First-principles data

## BiO$_2$ [P$\bar{1}$, triclinic], Ru replacing Bi (6-fold site), 1 in 12
DFT (r2SCAN) results
calculated max. energy gap near E$_F$: 0.856 eV
calculated energy of the lowest unoccupied state relative to the highest occupied state: 0.856 eV
measured: undoped BiO2 (C2/c): band gap 2.0 eV (powder)

## Al2O3 [Cm]
DFT (LDA) results
calculated max. energy gap near E$_F$: 4.211 eV
calculated energy of the lowest unoccupied state relative to the highest occupied state: 4.211 eV
measured: Al2O3 (α, R-3c): band gap 8.8 eV (direct)

## ordered Zr$_{0.25}$Ti$_{0.75}$O$_2$ [P$\bar{4}$m2, tetragonal]
DFT (r2SCAN) results
calculated max. energy gap near E$_F$: 2.482 eV
calculated energy of the lowest unoccupied state relative to the highest occupied state: 2.482 eV

## zincblende MgSe, Si replacing Mg, 6.25% Si
hybrid DFT (HSE06) results
calculated max. energy gap near E$_F$: 1.931 eV
calculated energy of the lowest unoccupied state relative to the highest occupied state: 1.931 eV
measured: undoped MgSe (zinc blende, F-43m): band gap 4.05 eV (300 K)

## SrMn2Sb2 [P-3m1], Ge substituting for Sb, 1 in 12
hybrid DFT (HSE06) results
calculated max. energy gap near E$_F$: 0.518 eV
calculated energy of the lowest unoccupied state relative to the highest occupied state: 0.000 eV

## Lu$_2$O$_5$Si [P2$_1$/c, monoclinic], S replacing O (site 2 of 5), 1 in 20
DD-r2SCANH results
calculated max. energy gap near E$_F$: 7.077 eV
calculated energy of the lowest unoccupied state relative to the highest occupied state: 7.077 eV
measured: undoped Lu2O5Si (C2/c): optical gap 6.6 eV (8 K)

## AsSe$_2$, neutral As vacancy in a sheet, 30-atom cell
r2SCAN+D3(BJ)-ATM results
calculated max. energy gap near E$_F$: 1.234 eV
calculated energy of the lowest unoccupied state relative to the highest occupied state: 0.000 eV

## Ga$_2$Se$_2$Te [I4$_1$md, tetragonal]
DSH results
calculated max. energy gap near E$_F$: 3.065 eV
calculated energy of the lowest unoccupied state relative to the highest occupied state: 3.065 eV

## MgO$_6$V$_2$Zr [R3, rhombohedral], neutral F in an interstitial position, 40-atom cell
hybrid DFT (HSE06) results
remark: doubtful: the result may owe much to the strain of another method's geometry
calculated max. energy gap near E$_F$: 1.021 eV
calculated energy of the lowest unoccupied state relative to the highest occupied state: 0.691 eV

## BaMgSi [Pnma, orthorhombic], neutral Mg-on-Ba antisite defect, 24-atom cell
B3PW91 results
calculated max. energy gap near E$_F$: 0.539 eV
calculated energy of the lowest unoccupied state relative to the highest occupied state: 0.539 eV

## Ca$_3$O$_8$V$_2$ [C2/m, monoclinic], Zr replacing vanadium, 1 in 8
hybrid DFT (HSE06) results
remark: doubtful: the cell isn't fully relaxed
calculated max. energy gap near E$_F$: 3.009 eV
calculated energy of the lowest unoccupied state relative to the highest occupied state: 2.116 eV
net spin magnetic moment per cell: 1 μB
maximum atom-resolved spin moment: 0.804 μB
measured: undoped Ca3O8V2 (R3c): optical gap 3.5 eV (fundamental absorption boundary, optical absorption)

## TeZn [P6$_4$22, hexagonal], Ge replacing Zn, 1 in 12
hybrid DFT (HSE06) results
calculated max. energy gap near E$_F$: 1.177 eV
calculated energy of the lowest unoccupied state relative to the highest occupied state: 1.177 eV
measured: undoped TeZn (cubic, F-43m): band gap 2.26 eV (300 K)

## ordered Ga$_{0.875}$Al$_{0.125}$N [P3m1, trigonal], C replacing N (site 6 of 8), 12.5% C
hybrid DFT (HSE06) results
remark: doubtful: the k-mesh, or the interpolation on it, may be too coarse
calculated max. energy gap near E$_F$: 1.536 eV
net spin magnetic moment per cell: 0.000 μB
maximum atom-resolved spin moment: 0.000 μB

## K2CuP [Cmcm], neutral P vacancy, 32-atom cell
hybrid DFT (HSE06) results
calculated max. energy gap near E$_F$: 0.846 eV
calculated energy of the lowest unoccupied state relative to the highest occupied state: 0.187 eV
net spin magnetic moment per cell: 1 μB
maximum atom-resolved spin moment: 0.041 μB

## NiRhF6 [P312], neutral F interstitial, 24-atom cell
hybrid DFT (HSE06) results
remark: doubtful
calculated max. energy gap near E$_F$: 1.960 eV

## ferroelectric LiTaO3 [R3c], Te substituting for Ta, 7.14% Te
hybrid DFT (HSE06) results
calculated max. energy gap near E$_F$: 2.954 eV
calculated energy of the lowest unoccupied state relative to the highest occupied state: 1.174 eV
net spin magnetic moment per cell: 1 μB
maximum atom-resolved spin moment: 0.174 μB
measured: undoped LiTaO3 (R3c): band gap 4.7 eV